InSnSb (Pnma, no. 62)
functional: r2SCAN+rVV10
volume: 27.6 Å³/atom

La10Si8O3 (P6/mmm)
functional: r2SCAN meta-GGA
volume: 23.3 Å³/atom
experimental value: volume = 23.25 Å³/atom (298 K, diffraction)

Ta$_{3}$Mo$_{5}$ (Immm, no. 71)
functional: optB86b-vdW
volume: 16.3 Å³/atom

Y4MnGa12 (Im-3m)
functional: r2SCAN meta-GGA
volume: 18.6 Å³/atom

YPtF$_{7}$ (P2$_{1}$/c, no. 14)
functional: r2SCAN0
volume: 13.8 Å³/atom

Al$_{4}$SbAs$_{3}$ (P-43m, no. 215)
functional: r2SCAN+rVV10
volume: 24.3 Å³/atom

Al$_{6}$WO$_{12}$ (R-3, no. 148)
functional: r2SCAN meta-GGA
volume: 9.1 Å³/atom

Hf3GaO (Cmcm)
functional: DFT (PBEsol)
volume: 15.9 Å³/atom